crystal & symmetry & case & measured & functional & volume [Å³ per atom] \\
\hline
orthorhombic Pd-Pt-Ag compound PdPtAg$_{2}$ & #22 & - & - & GGA-PBEsol & 15.6 \\
GeS2 & Fdd2 & -1.6% uniaxial strain along [010] & unstrained GeS2 (Fdd2): volume 24.82 Å³/atom (diffraction) & HSE & 28.4 \\
monoclinic CaC$_{2}$N$_{2}$S$_{2}$ & #15 & - & volume 17.37 Å³/atom (diffraction) & r²SCAN+SOC & 17.3 \\
cubic Ir-Pd-Cu-Ga compound IrPdCuGa & #216 & -2% biaxial strain in the (001) plane & - & GGA-PBEsol & 13.2 \\
Cu2SnCl6 & R3 & +3% biaxial strain in the (0001) plane & - & PET-OMAD-S+D3(BJ) (machine-learned potential) & 22.4 \\
GaNbO4 & F-43m & +0.75% uniaxial strain along [110] & unstrained GaNbO4 (C2): volume 12.59 Å³/atom (diffraction) & N12 & 24.6 \\
cubic strontium aluminum oxide (Sr$_{3}$AlO) & #221 & - & - & GGA-PBEsol & 26.8 \\
tetragonal Sc-Ti-Co compound ScTi$_{2}$Co$_{3}$ & #123 & - & - & MACE-MPA-0 (machine-learned potential) & 13.9 \\
monoclinic Na$_{4}$AuBr$_{2}$Cl & #10 & - & - & optB88-vdW & 25.9 \\
LiCuIn2Te4 & I-42m & - & - & GGA-PBEsol & 30.8 \\
trigonal BaGe$_{2}$Te$_{3}$ & #164 & - & - & HSE & 31.8 \\
orthorhombic barium copper palladium germanide (Ba$_{2}$CuPdGe$_{6}$) & #38 & - & - & r²SCAN & 21.5 \\